Simulation summary

crystal  symmetry  theory  V/N [Å³ per atom]  measured
zirconium nickel silicide (ZrNi15Si4)  P4/mmm  DFT (r2SCAN)  10.9  -
Ca2NiCu3Sn4  P-4m2  DFT (r2SCAN)  20.8  -
cubic Cu2O(SeO3)  -  DFT (r2SCAN)  12.7  -
copper cobalt oxide (CuCo11O16)  P2/m  r²SCAN+U  9.5  -
La2Zn2Ga  C2/m  DFT (r2SCAN)  24.0  -
scandium selenide (Sc2Se3)  R-3c  DFT (r2SCAN)  24.3  -
C15H13Br4NO4  P-1  r²SCAN+rVV10  11.7  -
La6IrP2Se3  C2/m  r²SCAN+rVV10  27.8  -
intermetallic Ba2CuAu6Sn  C2/m  DFT (r2SCAN)  25.6  -
NiCl6F2  C2/m  r²SCAN+U+rVV10  20.2  -
intermetallic MgNi2Zn3  P6/mmm  DFT (r2SCAN)  14.3  -
C10H9Cl2HgN3  P-1  r²SCAN+rVV10  11.2  -
intermetallic Ca3CuAg3  C2/m  DFT (r2SCAN)  24.3  -
Nd3CoAlS7  P63  DFT (r2SCAN)  21.9  -
bismuth neptunium oxide (Bi2NpO6)  Pnnm  r²SCAN+U  17.0  -
gallium telluride (Ga2Te3)  Cm  r²SCAN+rVV10  31.2  -
Ca2ZnAsP  P21/m  DFT (r2SCAN)  23.1  -
intermetallic Ca2Cu5Au12  R-3m  DFT (r2SCAN)  17.8  -
lithium cobalt chromium oxide (Li4CoCr3O8)  P2/m  r²SCAN+U  8.5  -
magnesium titanium oxide (MgTi2O5)  Cmcm  DFT (r2SCAN)  13.1  volume = 11.37 Å³/atom (diffraction)
palladium zinc antimonide (Pd6ZnSb2)  P-62m  DFT (r2SCAN)  16.4  -
intermetallic Pd3AuZn4  P4/mmm  DFT (r2SCAN)  14.4  -
Zr4InBiN2  P-6m2  DFT (r2SCAN)  17.8  -
yttrium scandium vanadium oxide (Y2ScVO6)  R3  r²SCAN+U  12.3  -
yttrium zinc telluride (YZnTe2)  Amm2  r²SCAN+rVV10  26.0  -
NaH2I  Pmmn  r²SCAN+rVV10  24.2  -
Sr2Fe2As2N  C2/m  DFT (r2SCAN)  19.8  -
intermetallic SrLa2Au6  P6/mmm  DFT (r2SCAN)  24.6  -
intermetallic ScPt2Sn  Cmcm  DFT (r2SCAN)  18.6  ScPt2Sn (Fm-3m): volume = 17.28 Å³/atom (diffraction)
intermetallic SrRuGa3  C2/m  DFT (r2SCAN)  20.2  -
Sc2NiAl  P4/mmm  DFT (r2SCAN)  17.5  -
Ta3GaC  Cmcm  DFT (r2SCAN)  14.6  -